Simulation summary

Ba$_{2}$SiO$_{2}$S$_{2}$ (P2$_{1}$/m) was studied in HSE06, where its calculated minimum direct band gap equals 4.357 eV. Within HSE12, ordered InP$_{0.2}$Sb$_{0.8}$ (I$\bar{4}$) (at 3 GPa) is found to have a calculated minimum direct band gap of 1.002 eV. SrLa2SnO6 (R-3) (on the lattice of CaLa2SnO6) was studied in HSE06, where its calculated minimum direct band gap equals 6.444 eV and its hole effective mass (harmonic mean over directions) equals 1.024 m_0. C$_{10}$H$_{4}$N$_{4}$S$_{4}$ (P2$_{1}$/c) (at 2 GPa) was studied in PBEsol+D3(BJ), where its calculated minimum direct band gap equals 1.632 eV. As measured, C10H4N4S4 (P21/c) at ambient pressure has an optical gap of 2.61 eV (powder, diffuse reflectance). Y2ScAlO6 (R-3) was studied in GW (G0W0@HSE06), where its calculated minimum direct band gap equals 6.844 eV and its median photon energy hν for optical transitions equals 11.20 eV. Within r²SCAN, CsRbCu4Cl4I2 (Pm) is found to have a calculated minimum direct band gap of 2.447 eV. Zr4Rh4SbAs3 (P-43m) (-2.25% uniaxial strain along [001], other dimensions held) was studied in PBEsol, where its calculated minimum direct band gap equals 1.310 eV. Pb$_{3}$Ge$_{2}$O$_{7}$ (R$\bar{3}$c) was studied in PBEsol, where its calculated minimum direct band gap equals 2.320 eV.